As measured, C16H22N2O4S (P1) at ambient pressure has a volume of 9.77 Å³/atom (173 K, diffraction). When C$_{16}$H$_{22}$N$_{2}$O$_{4}$S in No. 1 (P = 2 GPa) is calculated with rVV10, the mean atomic volume is 8.3 Å³/atom.

We ran r2SCAN+D3(BJ) on Br1 I1 O1 Y2 in No. 12 and found that its mean atomic volume is 27.4 Å³/atom.

When L12 Pt$_{3}$Ag in No. 221 is calculated with r2SCAN meta-GGA, the average Fermi velocity is 4.352 10⁵ m/s.

When Al3 Ir1 Mo12 in No. 202 is calculated with SevenNet-0 (machine-learned potential) (remark: without LO-TO splitting), the highest Γ-point phonon frequency is 295 1/cm.

When Bi3GaS3Te3 in Pm (+2.4% biaxial strain in the (001) plane, other dimensions held) is calculated with r2SCAN+rVV10, the avg. NN distance r$_{NN}$ is 2.687 Å, the minimum first-shell coordination distance d$_{min}$ of Te is 2.708 Å and the distance from Te to its farthest first-shell neighbor is 3.076 Å.

We ran r2SCAN meta-GGA on NiAu3In in I4mm and found that its mean atomic volume is 16.9 Å³/atom.

When Pt5 Yb1 in No. 191 (under uniaxial strain of +2.4% in the [0001] direction) is calculated with r2SCAN meta-GGA, the mean strain normal to the load axis is -0.676 %.

We ran PET-OMAD-S+D3(BJ) (machine-learned potential) on As4 Ga2 Sr3 in No. 15 (-1.6% equibiaxial strain in (100)) and found that its elastic strain energy is 4.224 meV per atom and its half-trace of the in-plane stress tensor (compression negative) is -1.730 GPa.

When C$_{5}$H$_{5}$FBrN in No. 11 is calculated with HSE06+D3 (remark: doubtful), the effective mass of electrons is 3.10 m_0.

We ran DFT (PBEsol) on Ge1 Ir2 La1 Si1 in No. 107 and found that its formation energy from the elements is -0.94 eV/atom.

When Ni1 Pd1 Si1 Sr1 in No. 186 is calculated with r2SCAN meta-GGA, the near-Fermi-level density of states (DOS, window half-width ≈ 0.2 eV) is 0.522 states/eV per atom and the relative energy vs. the R3m polymorph is -1.17 meV per atom.

When Mg1 Pb2 Se4 Zn1 in No. 47 is calculated with BLYP, the near-Fermi-level density of states (DOS, window half-width ≈ 0.2 eV) is 0.156 states/eV per atom.